{"formula": "Tl2Hg3Se4", "sg": "C2/c", "xc": "HSE06", "ΔE_f [eV per atom]": -0.3}
{"formula": "cubic mercuric fluoride", "experiment": "formation enthalpy = -422.6 kJ/mol (fluorite (C1), 298.15 K)", "xc": "optB86b-vdW", "ΔE_f [eV per atom]": -1.5}
{"formula": "UAl3", "sg": "Pm-3m", "experiment": "formation enthalpy = -114.2 kJ/mol (cubic, 298 K)", "xc": "PBE", "ΔE_f [eV per atom]": -0.1}
{"formula": "monoclinic chromium(III) chloride", "experiment": "optical gap = 3.1 eV (monoclinic layered, optical transmission)", "xc": "r2SCAN", "computed direct band gap [eV]": 2.55}
{"formula": "LuNi", "sg": "Pnma", "experiment": "formation enthalpy = -95 kJ/mol, or -0.49 eV per atom (give or take 0.023, by high-temperature direct synthesis calorimetry)", "xc": "r2SCAN+D4", "ΔE_f [eV per atom]": -0.4}
{"formula": "C14 ScFe2", "xc": "PBEsol", "ΔE_f [eV per atom]": -0.3}
{"formula": "rubidium iron molybdate (RbFeMo2O8)", "sg": "P-3m1", "xc": "PBE+D3", "remark": "D3 may have made this false; the highest polar mode's", "TO phonon frequency at Γ [cm⁻¹]": 929}
{"formula": "V2GeC", "sg": "P63/mmc", "xc": "vdW-DF-cx", "V/N [A^3/atom]": 12}
{"formula": "full-Heusler Rh2MnSn", "experiment": "volume = 15.27 Å³/atom (diffraction)", "xc": "B3LYP", "V/N [A^3/atom]": 16}
{"formula": "rock-salt ytterbium telluride", "xc": "PBE0", "computed direct band gap [eV]": 2.46}
{"formula": "Pr2Te4O11", "sg": "C2/c", "xc": "MS2", "ΔE_f [eV per atom]": -1.9}
{"formula": "ferberite (FeWO4)", "sg": "P2/c", "case": "on the r2SCAN+U structure", "xc": "CAM-B3LYP", "computed E_g [eV]": 5.6}
{"formula": "inyoite (CaB3O3(OH)5·4H2O)", "xc": "revTPSS", "aggregate shear modulus [GPa]": 15.6, "isotropic modulus of elasticity E [GPa]": 38.5, "isotropic transverse contraction ratio": 0.234, "elastic stiffness coefficient c11 [GPa]": 55.2, "elastic stiffness coefficient c12 [GPa]": 12.6, "elastic stiffness coefficient c13 [GPa]": 14.0}
{"formula": "Ba2TbNbO6", "sg": "I4/m", "xc": "PBE0", "remark": "of the electrons alone, at long wavelengths", "refr. index": 2.05, "double refraction": 0.0128}
{"formula": "Co3S4", "sg": "Fd-3m", "xc": "HSE06", "computed E_g [eV]": 1.7}
{"formula": "wurtzite-stannite Li2CdGeS4", "xc": "r2SCAN", "cohesive energy per atom [eV per atom]": 3.48}